First-principles data

BeZrSi (P63/mmc, no. 194), (11-20) surface plane, 9.3-Å-thick slab
functional: GGA-PBEsol
work function: 4.45 eV

In2AlSc3N6 (P31m, no. 157), neutral aluminum antisite on the indium site (AlIn), 36-atom host supercell, chemical potentials taken from the elemental phases
functional: RPBE
remark: doubtful: it includes the strain energy of another functional's geometry
formation energy: -2.78 eV

Ga3In2Sb5 (R3m)
functional: SevenNet-0 (machine-learned potential)
volume: 32.6 Å³ per atom

rhombohedral germanium telluride, (11-20) surface plane, 8.3-Å-thick slab
functional: HSE06@PBE
calculated band gap: 0.88 eV
experiment: bulk GeTe (distorted rock salt, R3m): band gap = 0.6 eV

MoHfN2 (P-6, no. 174), zirconium replacing hafnium (ZrHf) (3-fold site), doped with 11.1% zirconium
functional: GGA-PBEsol
density of states within about 0.4 eV of the Fermi level: 0.196 states/eV per atom

B2PAs (P-4m2, no. 115), neutral phosphorus interstitial (P_i), 32-atom host supercell, chemical potentials taken from the elemental phases
functional: r2SCAN meta-GGA
formation energy: 6.65 eV

MoFeSi2 (P21, no. 4), (100) surface plane, 9.3-Å-thick slab
functional: GGA-PBEsol
surface energy: 2.97 J/m²

ε-titanium monoxide, (10-10) surface plane, 11.6-Å-thick slab
functional: DFT-LDA
remark: doubtful: it includes the strain energy of another functional's geometry
surface energy: 2.41 J/m²

AlInS3 (R32, no. 155)
functional: WC
remark: doubtful: it includes the strain energy of another functional's geometry
formation energy: -0.95 eV per atom

In4CdZnO8 (F-43m, no. 216)
functional: DFT-LDA
remark: doubtful: it includes the strain energy of another functional's geometry
formation energy: -1.72 eV per atom

SnZnCo2 (P4/mmm, no. 123)
functional: MACE-MPA-0 (machine-learned potential)
elastic constant C44: 79.36 GPa

rutile GeO2 (P42/mnm), (001) surface, 4.3 Å film
functional: GGA-PBEsol
surface energy: 2.48 J/m²

HfIn3Sc3MgO12 (C2, no. 5)
functional: DFT-LDA
remark: doubtful: it includes the strain energy of another functional's geometry
energy of mixing from MgSc6HfO12 and MgIn6HfO12 in the C2 structure: 5.315 meV/atom

Mo2Ta2O11 (R-3m, no. 166), nanosheet, thickness 1 layer
functional: PET-OMat-S+D3(BJ) (machine-learned potential)
cleavage energy: 0.42 J/m²

AlGaInSb3 (Imm2, no. 44), neutral indium interstitial (In_i), 30-atom host supercell, chemical potentials taken from the elemental phases
functional: GGA-PBE
remark: doubtful: it includes the strain energy of another functional's geometry
formation energy: 1.91 eV

ordered Zr0.5Ti0.5O2 (P2/c, no. 13), (010) surface plane, 11.0-Å-thick slab
functional: MACE-MPA-0 (machine-learned potential)
surface energy: 1.52 J/m²